{"formula": "Ga₂Al₂BAs₅", "sg": "Cm", "case": "Cm order with 53% unlike pairs", "xc": "MACE-MPA-0+D3(BJ) (machine-learned potential)", "volume per atom [Å³/atom]": 21}
{"formula": "Ta₃TiRh₄Cu₁₆", "sg": "P4̄3m", "case": "at 8 GPa", "xc": "r²SCAN", "volume per atom [Å³/atom]": 12}
{"formula": "Na₂GaBO₄", "sg": "I4̄", "xc": "HSE06", "volume per atom [Å³/atom]": 11}
{"formula": "V4CoNi3Si4", "sg": "Pmm2", "case": "at 6 GPa", "xc": "r²SCAN", "volume per atom [Å³/atom]": 13}
{"formula": "PdIn2Br4Cl2", "sg": "I4/mmm", "case": "-0.5% uniaxial strain along [001]", "xc": "SevenNet-0 (machine-learned potential)", "volume per atom [Å³/atom]": 30}
{"formula": "ordered Cd₀.₄Zn₀.₆S₀.₄Te₀.₆", "sg": "R3m", "xc": "r²SCAN", "volume per atom [Å³/atom]": 27}
{"formula": "C4H7I2NS2", "sg": "Cc", "case": "at 10 GPa", "xc": "HSE06+D3(BJ)", "volume per atom [Å³/atom]": 11, "experiment": "C4H7I2NS2 (Cc) at ambient pressure: volume 15.58 Å³/atom (293 K, diffraction)"}
{"formula": "fcc Pd", "case": "-0.75% biaxial strain in the (111) plane", "xc": "MEAM (force field)", "volume per atom [Å³/atom]": 15, "experiment": "unstrained Pd (Fm-3m): volume 14.71 Å³/atom (diffraction)"}
{"formula": "C₂H₇NS", "sg": "Cc", "case": "at 3 GPa", "xc": "rVV10", "volume per atom [Å³/atom]": 8, "experiment": "C2H7NS (Cc) at ambient pressure: volume 9.54 Å³/atom (193 K, diffraction)"}
{"formula": "La₅ZnPb₃", "sg": "P6₃/mcm", "case": "+1.6% biaxial strain in the (0001) plane", "xc": "PBEsol", "volume per atom [Å³/atom]": 31}
{"formula": "ZnHgSSe", "sg": "P3m1", "case": "-1.5% biaxial strain in the (10-10) plane", "xc": "HSE06", "volume per atom [Å³/atom]": 24}
{"formula": "CaAg2O4", "sg": "I41/a", "xc": "PBEsol", "volume per atom [Å³/atom]": 13}
{"formula": "MgAu₄In₂", "sg": "I4/mmm", "xc": "PBEsol", "volume per atom [Å³/atom]": 20}
{"formula": "RbGeCl3", "sg": "Pmn21", "xc": "r²SCAN", "volume per atom [Å³/atom]": 30, "experiment": "RbGeCl3 (P21/m): volume 30.86 Å³/atom (diffraction)"}
{"formula": "ScRhSnAl₄", "sg": "P4/mmm", "case": "+1% biaxial strain in the (100) plane", "xc": "PBEsol", "volume per atom [Å³/atom]": 18}
{"formula": "Mn₅B₂", "sg": "C2/c", "xc": "PET-OMat-S (machine-learned potential)", "volume per atom [Å³/atom]": 9}
{"formula": "Sn₂MgO₃", "sg": "P2₁/m", "xc": "rev-vdW-DF2", "volume per atom [Å³/atom]": 18}
{"formula": "Sn₄CGe₃", "sg": "P3m1", "xc": "GFN1-xTB (tight binding)", "volume per atom [Å³/atom]": 24}
{"formula": "C₅H₆N₂O₄", "sg": "P1̄", "case": "at 1.5 GPa", "xc": "rVV10", "volume per atom [Å³/atom]": 9, "experiment": "C5H6N2O4 (P-1) at ambient pressure: volume 9.88 Å³/atom (293 K, diffraction)"}
{"formula": "C₄H₅BrN₂O", "sg": "P1̄", "case": "-1% biaxial strain in the (001) plane", "xc": "r2SCAN+D3(BJ)", "volume per atom [Å³/atom]": 11, "experiment": "unstrained C4H5BrN2O (P-1): volume 11.53 Å³/atom (293 K, diffraction)"}
{"formula": "Y₃InS₆", "sg": "Cmc2₁", "case": "-2.25% uniaxial strain along [100]", "xc": "r²SCAN", "volume per atom [Å³/atom]": 23}
{"formula": "NbWGe2Si2", "sg": "C2/m", "case": "at 5 GPa", "xc": "PET-OMAD-S (machine-learned potential)", "volume per atom [Å³/atom]": 14}
{"formula": "KYbBr₃", "sg": "Pm3̄m", "case": "+1.5% biaxial strain in the (111) plane", "xc": "PBEsol", "volume per atom [Å³/atom]": 35}
{"formula": "Pt₆GaSn", "sg": "Fm3̄m", "case": "at 12 GPa", "xc": "PET-MAD-S 1.6 (machine-learned potential)", "volume per atom [Å³/atom]": 15}